[r²SCAN+rVV10] Sn2S3Se (Pm): harmonic mean of the directional hole effective masses = 0.698 mₑ
[GLLB-SC] MgZn3O4 (P3m1), -0.8% (0001) biaxial strain: harmonic mean of the directional hole effective masses = 0.858 mₑ
[TPSS] GaAlO3 (R3m), -2% (0001) biaxial strain: harmonic mean of the directional hole effective masses = 0.823 mₑ, strain energy per atom = 13.89 meV/atom, average in-plane stress (tensile positive) = -10.81 GPa
[r2SCAN] NaCrSe2 (C2/m) (remark: not the ground state): harmonic mean of the directional hole effective masses = 0.464 mₑ, largest atomic spin magnetic moment = 3.075 μ_B; vs experiment: NaCrSe2 (R-3m): ordered moment 2.3 μB (for Cr, neutron diffraction)
[r2SCAN] KScZr2O6 (P4/mmm): harmonic mean of the directional hole effective masses = 1.306 mₑ
[SCAN] InGaSeTe, sheet, -1.2% biaxial strain in its plane: harmonic mean of the directional hole effective masses = 0.205 mₑ
[r²SCAN+D3(BJ)] zinc-blende CuCl (F-43m): harmonic mean of the directional hole effective masses = 0.956 mₑ; vs experiment: hole mass 2 m_e (experimental value from a literature table)
[PBEsol] Al3PAs2 (Cmc2_1), uniaxial ε_[010] = +3%, ε⊥ = 0: harmonic mean of the directional hole effective masses = 0.325 mₑ, strain energy per atom = 8.145 meV/atom, uniaxial stress (+ tensile, − compressive) = 3.891 GPa
[PBE+U] Li2ZrWO6 (P4/m) (remark: doubtful): harmonic mean of the directional hole effective masses = 1.871 mₑ
[LDA] Sn3GeSi2N8 (Pm), at p = 2 GPa (remark: doubtful): harmonic mean of the directional hole effective masses = 1.604 mₑ
[LDA] Sr2YTaF12 (C222) (remark: doubtful): harmonic mean of the directional hole effective masses = 4.707 mₑ
[r2SCAN] GaAl2Sb2As (P3m1): harmonic mean of the directional hole effective masses = 0.138 mₑ
[LAK] GeHfO4 (P-6m2) (remark: doubtful): harmonic mean of the directional hole effective masses = 2.832 mₑ
[r2SCAN] ZrTi3O8 (P-4m2), -2.4% (110) biaxial strain (remark: doubtful): harmonic mean of the directional hole effective masses = 1.946 mₑ
[PBEsol] Sc2AlGaO6 (Cm) (remark: doubtful): harmonic mean of the directional hole effective masses = 2.149 mₑ
[PBEsol] AgCuO (Cmme) (remark: doubtful: the gap is so narrow that the bands may be inverted): harmonic mean of the directional hole effective masses = 0.224 mₑ
[PBE] SrFe2HfO6 (R3), +3% biaxial strain in the (0001) plane, other dimensions held: harmonic mean of the directional hole effective masses = 2.477 mₑ, largest atomic spin magnetic moment = 3.770 μ_B, strain energy per atom = 20.52 meV/atom, average in-plane stress (tensile positive) = 8.676 GPa
[PBE] Al4Ga3As7 (R3m): harmonic mean of the directional hole effective masses = 0.150 mₑ
[r2SCAN] CaMg2Bi2 (P-3m1), uniaxial ε_[0001] = +3%, ε⊥ = 0: harmonic mean of the directional hole effective masses = 0.156 mₑ, strain energy per atom = 5.446 meV/atom, uniaxial stress (+ tensile, − compressive) = 1.934 GPa; vs experiment: unstrained CaMg2Bi2 (P-3m1): hole mass 0.46 m_e (single crystal, density-of-states mass from room-temperature Seebeck and Hall data)
[PBEsol] Ca4HfN4 (P-1), +1% (100) biaxial strain: harmonic mean of the directional hole effective masses = 2.233 mₑ, strain energy per atom = 1.597 meV/atom, average in-plane stress (tensile positive) = 1.642 GPa
[PBE] K2TaNbO6 (P4mm) (remark: doubtful): harmonic mean of the directional hole effective masses = 1.545 mₑ
[PBEsol] YTaO4 (P2_1), -2% (001) biaxial strain: harmonic mean of the directional hole effective masses = 1.753 mₑ, average in-plane stress (tensile positive) = -7.411 GPa
[PBEsol] Sr2ZrSnO6 (I4/m), +0.75% (100) biaxial strain (remark: doubtful): harmonic mean of the directional hole effective masses = 2.442 mₑ
[r2SCAN] LiBiTi2O6 (R3), +1% (0001) biaxial strain: harmonic mean of the directional hole effective masses = 2.237 mₑ, strain energy per atom = 1.971 meV/atom, average in-plane stress (tensile positive) = 2.727 GPa
[rSCAN] Ga3AlO6 (Cm), shear strain of +1.5% between the [100] and [010] directions: harmonic mean of the directional hole effective masses = 3.402 mₑ
[vdW-DF] BaPbZr2O6 (Pmm2), -3% (001) biaxial strain (remark: doubtful): harmonic mean of the directional hole effective masses = 1.614 mₑ
[PBE] SnSi4 (Cm), +1% biaxial strain in the (010) plane, other dimensions held (remark: doubtful: the gap is so narrow that the bands may be inverted): harmonic mean of the directional hole effective masses = 0.173 mₑ
[LDA] Ca2AlTaO6 (I4/m) (remark: doubtful): harmonic mean of the directional hole effective masses = 1.880 mₑ
[PBE] AgBO2 (I-42d) (remark: doubtful): harmonic mean of the directional hole effective masses = 2.342 mₑ
[PBEsol+SOC] Ga4PAs3 (Amm2), +1.5% biaxial strain in the (001) plane: harmonic mean of the directional hole effective masses = 0.076 mₑ
[r2SCAN] 3R-MoSSe (R3m), uniaxial ε_[11-20] = +2%, ε⊥ = 0: harmonic mean of the directional hole effective masses = 0.695 mₑ
[LDA (VWN)] SrSnSe2 (R-3m): harmonic mean of the directional hole effective masses = 0.324 mₑ